Calculated properties

At the LDA level, CoGeIrMn [F-43m, #216] (at 6 GPa) shows a volume of 12.2 Å³/atom. At the r2SCAN level, Cl<sub>6</sub>Cs<sub>2</sub>IrNa [Fm-3m, #225] (+0.8% uniaxial strain along [110]) shows a volume of 27.5 Å³/atom. According to SG4, Cd<sub>3</sub>Pd<sub>2</sub> [P-3m1, #164] has a volume of 19.3 Å³/atom. According to LDA, GeBi2Te4 [R-3m] has a volume of 30.9 Å³/atom. Measurements on it find a volume of 29.61 Å³/atom (diffraction). At the EAM (force field) level, TaPd [P4/nmm] (remark: doubtful: it relaxed to a cell whose proportions differ from the given one's by over 8%) shows a volume of 17.1 Å³/atom. According to GFN1-xTB (tight binding), Al<sub>2</sub>InP<sub>3</sub> [Cc, #9] has a volume of 23.0 Å³/atom. According to optB86b-vdW, CoGaIr<sub>2</sub> [P4/mmm, #123] (remark: not the ground state) has a volume of 13.2 Å³/atom. According to r2SCAN+D3(BJ), CSe<sub>2</sub>TaV [P3m1, #156] has a volume of 16.0 Å³/atom. At the MACE-MPA-0 (machine-learned potential) level, CGaTi<sub>3</sub> [Cmcm, #63] (-1.6% uniaxial strain along [001]) shows a volume of 14.0 Å³/atom. At the PET-OMat-S (machine-learned potential) level, F<sub>6</sub>InNi [R-3, #148] (+1.5% uniaxial strain along [0001]) shows a volume of 13.6 Å³/atom. At the HSE06 level, orthorhombic PtSi shows a volume of 14.9 Å³/atom. Experiment gives it a volume of 14.95 Å³/atom (diffraction). At the r2SCAN level, F<sub>6</sub>RbTa [Fm-3m, #225] (-1% uniaxial strain along [001]) shows a volume of 26.0 Å³/atom. At the r2SCAN level, Hf2Ir [I4/mcm] shows a volume of 19.8 Å³/atom. At the AM05 level, BaLaZn4 [P6/mmm] shows a volume of 24.0 Å³/atom. At the r2SCAN level, BiCuOTe [P4/nmm, #129] (-1.5% uniaxial strain along [100]) shows a volume of 19.4 Å³/atom. At the HSE06 level, Ir<sub>2</sub>Ta [P2/m, #10] shows a volume of 15.1 Å³/atom. According to PBEsol, Cd2Sn2P3Sb [C2] has a volume of 27.1 Å³/atom. According to r2SCAN-L, AlB<sub>2</sub> [P6/mmm, #191] has a volume of 8.4 Å³/atom. According to HSE06, β-N<sub>4</sub>Si<sub>3</sub> has a volume of 10.3 Å³/atom. In the lab, it shows a volume of 10.39 Å³/atom (200 K, diffraction). At the r2SCAN+D4 level, AgZn2GaSe4 [I-42m] shows a volume of 23.5 Å³/atom. According to HSE06, tetragonal NbO<sub>4</sub>Y has a volume of 12.3 Å³/atom. Experimentally, NbO4Y (C2/c) has a volume of 12.36 Å³/atom (diffraction). According to PBEsol, La2Se2Po [C2/m] has a volume of 32.3 Å³/atom. According to PBEsol, BrHSeTl<sub>2</sub> [P2<sub>1</sub>/m, #11] (+1.2% biaxial strain in the (001) plane) has a volume of 26.6 Å³/atom. According to PET-MAD-S 1.6+D3(BJ) (machine-learned potential), I<sub>4</sub>Li<sub>2</sub>NaTl [Cmmm, #65] has a volume of 32.5 Å³/atom.